DFT results

r²SCAN predicts that IrNi5 (Cmmm) (-2.25% equibiaxial strain in (010), other strain components zero) (remark: doubtful: two programs disagree under PBEsol) has a magnetic moment of 0.75 μB per atom.
r²SCAN predicts that Hf2Ta2Al3 (P6/mmm) (remark: doubtful: two programs disagree under PBEsol) has a phonon-limited resistivity at 300 K of 40.5 μΩ cm.
r²SCAN predicts that SrAuIn2Ge (I4mm) (under uniaxial strain of +0.5% in the [110] direction) has a mean transverse strain of -0.129 %.
GGA-PBEsol predicts that Tl2CdGeS4 (I-42m) has an elastic Debye temperature of 163.0 K.
r2SCAN+rVV10 predicts that Ta2MoVS8 (Pmm2) (remark: doubtful: it includes the strain energy of another functional's geometry) has a formation energy of -1.17 eV per atom.
HISS predicts that KAg2SbSe4 (I-42m) ((100) plane strained biaxially by +0.5%) has a theoretical smallest direct gap of 2.261 eV, an energy relative to the unstrained cell of 0.121 meV/atom and a mean in-plane stress, positive in tension of 0.110 GPa.
PET-OMAD-S (machine-learned potential) predicts that BeHg4Se5 (I-4) ((001) plane strained biaxially by +1%) has an energy relative to the unstrained cell of 0.795 meV/atom and a mean in-plane stress, positive in tension of 0.484 GPa.
rVV10 predicts that Sn3GeTe4 (Pm) has a formation energy of -0.22 eV per atom.
GGA-PBEsol predicts that Sc3Zr (P4/mmm) has a volume of 23.1 Å³ per atom.
HSE predicts that ordered Mg0.75Zn0.25O (P4/nmm) has a theoretical band gap of 4.46 eV.
HSE predicts that Sn2Si3C4Ge (I-4m2) (remark: without LO-TO splitting) has a highest zone-center phonon of 749 cm⁻¹.
r²SCAN predicts that TiCoAl (I4mm) (under uniaxial strain of -0.5% in the [001] direction) has a lattice constant a of 2.825 Å, a lattice constant c of 10.06 Å, a density of 5.532 g/cm³, a mean distance to the nearest neighbour of 2.489 Å, a shortest distance from Ti to its first shell of neighbours of 2.529 Å and a longest distance from Ti to its first shell of neighbours of 3.003 Å.
r2SCAN+rVV10 gives Ga4AlP4As (I-4m2) a hole mass (harmonic mean over directions) of 0.253 m_e.
rVV10 gives Ga6Se5S (P3m1) (pressure: 3 GPa) a lowest optical phonon at the zone centre (negative if imaginary) of 24.44 cm⁻¹.
HSE gives ordered PbS0.2Te0.8 (R3m) (remark: without LO-TO splitting) a highest zone-center phonon of 209 cm⁻¹.
HSE predicts that NbRuSi2 (P4/nmm) has a lowest optical phonon at the zone centre (negative if imaginary) of 119.3 cm⁻¹.
GGA-PBEsol gives cubic magnesium peroxide ((001) plane strained biaxially by -2%) (remark: without LO-TO splitting) a highest zone-center phonon of 920 cm⁻¹.
PET-OMAD-S (machine-learned potential) predicts that HgZnSn2As4 (I-4) has a bulk modulus of 56 GPa.
r2SCAN+D4 predicts that Mg2In2Se5 (P-3m1) has a volume of 25.7 Å³ per atom.
N12 gives SrRhGe3 (I4mm) (pressure: 5 GPa) a density of states within about 0.2 eV of the Fermi level of 0.332 states/eV per atom.
HSE gives Nb2MoAu2 (I4/mmm) a volume of 17.0 Å³ per atom.
Experiment gives Y2S3 (P21/m) a volume of 23.57 Å³/atom (293 K, diffraction). PET-OMat-S+D3(BJ) (machine-learned potential) predicts that yttrium sulfide (C2/c) has a volume of 24.9 Å³ per atom.
LDA gives MoCl6 (P-31m) (remark: without LO-TO splitting) a highest zone-center phonon of 399 cm⁻¹.
r²SCAN predicts that MgIn2Se2Te2 (C2) has a lattice constant a of 8.589 Å, a lattice constant b of 12.00 Å, a lattice constant c of 6.113 Å, a density of 4.854 g/cm³, a mean distance to the nearest neighbour of 2.662 Å and a β of the conventional cell of 133.6 °.